GeSb3 (R-3m, no. 166) was studied in HISS, where its DOS near EF (about ±0.2 eV) equals 0.260 states/eV per atom.

Within DFT-HSE06, Al2In5P4As3 (R3m, no. 160) (in the unit cell of Ga5Al2P4As3) is found to have a computed minimum vertical band gap of 2.173 eV.

Within DFT-PBEsol, Sc2RbCsO4 (P-6m2, no. 187) is found to have an average electron effective mass of 0.48 m0.

Within DFT-PBEsol, antiperovskite InLa3O (+2.25% uniaxial deformation along [110]) (remark: without LO-TO splitting) is found to have a maximum zone-center phonon frequency (no LO-TO splitting) of 357 1/cm.

In6Ni2CuPd3 (R-3, no. 148) was studied in SevenNet-l3i5 (machine-learned potential), where its elastic stiffness c44 equals 36.81 GPa and its VRH Poisson's ratio equals 0.437.

Nb2TaTe6H3 (Cm, no. 8) was studied in r2SCAN+D3(BJ), where its Te-site bond length averaged over the 6 nearest neighbours equals 2.830 angstrom.

NbW2Ir3 (P4/mmm) was studied in r2SCAN+SOC, where its DOS near EF (about ±0.2 eV) equals 0.582 states/eV per atom.

InAgZr (F-43m, no. 216) was studied in GW (G0W0@r2SCAN) (remark: doubtful: the gap is so narrow that the bands may be crossed or inverted), where its computed band-gap energy equals 0.1 eV.

LuOH (R-3m, no. 166) was studied in DFT-r2SCAN (remark: without LO-TO splitting), where its maximum zone-center phonon frequency (no LO-TO splitting) equals 1202 1/cm.

AuLiF6 (R-3) was studied in mBJ, where its computed band-gap energy equals 3.8 eV.

PdGeS4 (P2/m, no. 10) (pressure: 4 GPa) was studied in rVV10 (remark: doubtful: it relaxed to a cell whose proportions differ from the given one's by over 8%), where its mean atomic volume equals 19 A^3/atom.

potassium bismuth disulfide (R3m, no. 160) (pressure: 3 GPa) was studied in GW (G0W0@r2SCAN), where its computed minimum vertical band gap equals 2.613 eV. In the lab, KBiS2 (alloy, Fm-3m) at ambient pressure shows a band gap of 1.23 eV (diffuse reflectance).

Pb3Sn3Si2 (P3m1, no. 156) ((0001) plane strained biaxially by -0.5%) was studied in DFT-PBEsol (remark: without LO-TO splitting), where its maximum zone-center phonon frequency (no LO-TO splitting) equals 402 1/cm.

CuBS2 (I-42d) was studied in DFT-PBEsol, where its mean atomic volume equals 14 A^3/atom.

Within GW (G0W0@r2SCAN), SnCdNa2Br6 (R3, no. 146) is found to have a computed band-gap energy of 3.8 eV.

CoSrS2O8 (C2/m, no. 12) (in the unit cell of BaCoS2O8) was studied in MGGAC, where its net magnetization equals 0.3 μB/atom.

Within DFT-r2SCAN, Co2Si (Fm-3m) is found to have an a-axis lattice constant of 5.226 angstrom, a theoretical density of 6.792 g/cm³, a mean NN distance of 2.263 angstrom, a distance from silicon to the closest atom in its first coordination shell of 2.263 angstrom and a distance from Si to its farthest first-shell neighbor of 2.263 angstrom. Experiment gives Co2Si (Pnma) a density of 7.28 g/cm³ (273 K).

Within DFT-PBEsol, AgScS2 (P-421m, no. 113) is found to have a mean atomic volume of 19 A^3/atom.

Within DFT-PBEsol, Ta4N3 (I4/mmm, no. 139) is found to have a DOS near EF (about ±0.2 eV) of 0.327 states/eV per atom.

Within DFT-PBEsol, ordered Ge0.75Sn0.25 (P3m1, no. 156) is found to have an enthalpy of formation of 0.1 eV per atom.

Within DFT-PBEsol, InLa7 (Fm-3m, no. 225) is found to have an a-axis lattice constant of 10.04 angstrom, a theoretical density of 7.135 g/cm³, a mean NN distance of 3.550 angstrom, a distance from lanthanum to the closest atom in its first coordination shell of 3.550 angstrom and a distance from La to its farthest first-shell neighbor of 3.550 angstrom.

Ti2Zr4N3 (Cm) was studied in DFT-PBEsol, where its DOS near EF (about ±0.2 eV) equals 0.797 states/eV per atom, its GH equals 88.37 GPa, its polycrystalline Young's modulus (Hill) equals 229.0 GPa, its VRH Poisson's ratio equals 0.296, its polycrystalline longitudinal elastic wave velocity vl equals 6.867 km s⁻¹ and its polycrystalline transverse sound velocity equals 3.697 km s⁻¹.

Within PET-OMat-S (machine-learned potential), Ac2SeSBr2 (P-4m2, no. 115) ((001) plane strained biaxially by +1.5%) is found to have an E_strain of 4.428 meV/atom and a mean in-plane normal stress in the tension-positive convention of 1.391 GPa.

TaCoRh (C2/m) (-1% biaxial strain in the (001) plane) was studied in DFT-PBEsol, where its mean atomic volume equals 13 A^3/atom.

CdI2-type GeI2 (P-3m1) (-0.75% biaxial strain in the (0001) plane) was studied in DFT-HSE06, where its computed band-gap energy equals 2.6 eV. When unstrained GeI2 (P-3m1) is measured, the band gap is 2.59 eV (optical measurement).

Sr4GeS5 (I4, no. 79) was studied in r2SCAN+rVV10, where its hole conductivity effective mass (directional harmonic mean) equals 1.611 m0.

Within DFT-HSE06, NbTiCAs (P63mc, no. 186) is found to have a mean atomic volume of 14 A^3/atom.

Within r2SCAN+D3(BJ), Te4As3PI4 (P3m1) (+1.6% uniaxial strain along [1-100]) is found to have a lowest optical-branch frequency at the BZ center (negative for an imaginary mode) of 57.19 1/cm.

TiHfMg2O6 (R3, no. 146) (+0.75% uniaxial deformation along [0001]) was studied in HISS, where its computed minimum vertical band gap equals 6.332 eV.

SnCu2MgTe4 (I-4, no. 82) was studied in DFT-HSE06, where its computed minimum vertical band gap equals 0.782 eV and its hole conductivity effective mass (directional harmonic mean) equals 0.207 m0.

Within rev-vdW-DF2+SOC, Co2MnGe (Fm-3m, no. 225) is found to have a DOS near EF (about ±0.2 eV) of 0.312 states/eV per atom, a maximum site-projected spin moment of 2.999 μ_B and a largest absolute orbital contribution to an atom's magnetic moment of 0.029 μ_B. Experiment gives it an ordered moment of 3.6 μB (L21, for Mn).

Within DFT-r2SCAN, ordered RuGa0.5Al0.5 (P4/mmm, no. 123) (in the unit cell of Co2GaAl) is found to have an e-ph resistivity at 300 K (I ∥ ab) of 4.935 μΩ-cm, a phonon-limited resistivity along the c axis at 300 K of 4.991 μΩ-cm, an electron-phonon coupling constant λ of 0.302 and an electron MFP at 300 K of 11.85 nm.